First-principles data

Nb5W4Co (P4/mmm), +1.5% biaxial strain in the (100) plane; SevenNet-0 (machine-learned potential) (remark: not the ground state); average volume per atom: 16.8 Å³ per atom
W2Mo2NbCrC6 (Cm); PBEsol; average volume per atom: 10.1 Å³ per atom
Ti$_{7}$Rh (Fm-3m); PBEsol; average volume per atom: 16.0 Å³ per atom
Zn$_{4}$PbS$_{3}$Se$_{2}$ (R3m); HSE06; average volume per atom: 23.8 Å³ per atom
Sn$_{2}$Mg$_{2}$Rb$_{3}$Cs (Pm); PBEsol; calculated band gap: 0.19 eV
CuAgNiCo (Pmm2); PBEsol; calculated band gap: 0.00 eV
Fe4PtPdNi2 (Cmmm), at 2.5 GPa; HSE06; net spin moment: 1.82 Bohr magnetons per atom
Mn$_{2}$CdGeO$_{6}$ (R3); PET-OMat-S (machine-learned potential); VRH shear modulus G: 56.77 GPa; Young's modulus E in the Hill approximation: 150.5 GPa; single-crystal elastic constant C11: 266.1 GPa; single-crystal elastic constant C12: 118.7 GPa; single-crystal elastic constant C13: 89.07 GPa; single-crystal elastic constant C33: 192.9 GPa
V$_{4}$C$_{2}$AsSe (P-6m2); MACE-MPA-0 (machine-learned potential); average volume per atom: 11.8 Å³ per atom
SnMoS4, sheet, +0.8% biaxial strain in its plane; PBEsol; EA: 5.84 eV
CoAsS (Pmn2$_{1}$), starting from the P21 structure; HSEsol; calculated band gap: 0.66 eV [measured: CoAsS (cobaltite, Pca21): band gap 0.75 eV (298 K)]
RhCr (R-3m); PBEsol (remark: not the ground state; doubtful); longitudinal sound velocity v$_{l}$ (polycrystalline): 6.873 km s⁻¹; polycrystalline shear wave velocity: 3.794 km s⁻¹; θ$_{D}$ from the mean sound velocity: 541.5 K
SnIn$_{2}$PbO$_{6}$ (R-3), at 6 gigapascals; r2SCANh; calculated band gap: 2.95 eV
Ni$_{6}$Ge$_{2}$Si (P-62m); PET-OMat-S (machine-learned potential); formation enthalpy: -0.39 eV/atom
TaLaN$_{2}$O (Fmmm), uniaxially strained by -1.5% along [100]; HSE06; calculated band gap: 1.64 eV [measured: unstrained TaLaN2O (phase not stated): optical gap 2.0 eV (powder, diffuse reflectance onset)]
C$_{14}$H$_{18}$Au$_{2}$Cl$_{4}$N$_{2}$ (C2/m), (001) biaxial strain, ε = +0.75%; r2SCAN+D3(BJ); calculated smallest direct gap: 1.604 eV
36H-SiC, [0001]–[11-20] shear strain: +2.25%; HSE06 (remark: doubtful: the result may have an error that comes from the set-up or the analysis); m$_{h}$* (harmonic average over directions): 1.087 m_0 [measured: unstrained SiC (4H, P63mc): hole mass 1 m_e (density-of-states)]
Na2SiN2 (C2/m); PET-OMat-S+D3(BJ) (machine-learned potential); incompressibility: 44 GPa
W$_{2}$VHfN$_{2}$ (Amm2); PBEsol; average volume per atom: 12.4 Å³ per atom
cyclohexasulfur (S), (0001) biaxial strain, ε = +2.25%; rev-vdW-DF2; average volume per atom: 23.2 Å³ per atom [measured: unstrained S (R-3): volume 23.56 Å³/atom (183 K, diffraction)]
NiCoTi$_{2}$Si$_{2}$ (R3m); r2SCAN+rVV10; calculated band gap: 0.00 eV
CoNb (R-3m); r²SCAN; average volume per atom: 14.8 Å³ per atom
InAg$_{2}$ZnLa$_{4}$ (R-3m); HSE06 (remark: doubtful: it includes the strain energy of another functional's geometry); formation enthalpy: -0.38 eV/atom
Pt$_{6}$MnTa (P4/mmm); TM; density of states within about 0.2 eV of the Fermi energy: 0.487 states/eV per atom; DOS spin polarization near E$_{F}$: 16.85 %; largest on-site spin moment: 4.004 μB
C3H9ClPb (P21/m); r2SCAN+D3(BJ); conduction-band effective mass: 0.71 m_0
In$_{2}$MgSiN$_{4}$ (I-42m); r²SCAN; VRH shear modulus G: 78.15 GPa; Young's modulus E in the Hill approximation: 201.7 GPa; single-crystal elastic constant C11: 237.7 GPa; single-crystal elastic constant C12: 114.3 GPa; single-crystal elastic constant C13: 135.5 GPa
La2NiGaO6 (C2/m), spins alternating (001) planes; PBEsol; largest on-site spin moment: 0.682 μB; energy with respect to the ferromagnetically initialized state: 10.17 meV per Ni atom
BiPb$_{2}$AgNi$_{3}$ (Cm); BLYP; density of states within about 0.2 eV of the Fermi energy: 0.609 states/eV per atom
L12 Pt$_{3}$Mn (Pm-3m), parallel (FM) spin order; PBEsol; net spin moment: 1.06 Bohr magnetons per atom [measured: Pt3Mn (Cu3Au type, Pm-3m): saturation moment per atom 1.03 μB (77 K)]
HfCd$_{3}$Se$_{2}$Br$_{6}$ (P2$_{1}$/c), in the unit cell of Hg$_{3}$HfSe$_{2}$Br$_{6}$; PBEsol; m$_{h}$* (harmonic average over directions): 1.192 m_0
GeSnSTe (P2/m); PET-OMAD-S (machine-learned potential); average volume per atom: 24.8 Å³ per atom
rutile VO2 (P42/mnm), +3% shear strain between [001] and [100]; PBEsol+U; net spin moment: 0.33 Bohr magnetons per atom